DFT results

r²SCAN run on Fe13Ge3 (Pm-3m), -3% uniaxial strain along [111] finished: magnetic moment per atom = 1.9 μB per atom
LDA run on HgIrF6 (R-3) (remark: doubtful: the smearing may have much effect on the result) finished: magnetic moment per atom = 0.1 μB per atom
HLE17 run on NaMnO2 (P2/c) finished: magnetic moment per atom = 0.0 μB per atom
PBEsol+U+SOC run on NdCu2GeP (I4mm) finished: magnetic moment per atom = 0.6 μB per atom
LDA run on TiAgCoCu (Pmmm), constrained to the TiRhCoCu lattice finished: magnetic moment per atom = 0.0 μB per atom
MGGAC run on BaVMnP2 (I-4m2) (remark: doubtful) finished: magnetic moment per atom = 0.4 μB per atom
sX-LDA run on NaMoTl2F6 (Fm-3m) finished: magnetic moment per atom = 0.3 μB per atom
r²SCAN run on IrCo5Ni (Cmmm), +2% isotropic strain within the (100) plane finished: magnetic moment per atom = 1.5 μB per atom
PBEsol run on bcc Fe, +2% isotropic strain within the (110) plane finished: magnetic moment per atom = 2.1 μB per atom [lab value: unstrained Fe (bcc, Im-3m): saturation moment per atom 2.2 μB]
WC run on FeCoPtNi (Pmmm) finished: magnetic moment per atom = 1.4 μB per atom [lab value: Fe0.25Co0.25Ni0.25Pt0.25 (alloy, Fm-3m): saturation moment per atom 1.464 μB (magnetization isotherm at 50 K)]
r²SCAN run on MnZnS2 (P3m1), FM ordering finished: magnetic moment per atom = 1.2 μB per atom
PBEsol run on Sr2RuAlO6 (Fm-3m) (remark: not the ground state) finished: magnetic moment per atom = 0.3 μB per atom
HSE06 run on BiVCl6 (R-3), [0001] axis strained uniaxially by -1% finished: magnetic moment per atom = 0.2 μB per atom
LDA run on TaFe (Pm-3m), spins parallel finished: magnetic moment per atom = 0.4 μB per atom
mBEEF run on CoCu4In (F-43m), +1.6% biaxial strain in the (001) plane, other dimensions held (remark: doubtful: the cells may be in different spin or electronic states, so their differences needn't come from the stated change) finished: magnetic moment per atom = 0.4 μB per atom
LDA run on Sn2MnSe3S3 (Cm), (001) biaxial strain, ε∥ = +1.5%, ε⊥ = 0 finished: magnetic moment per atom = 0.3 μB per atom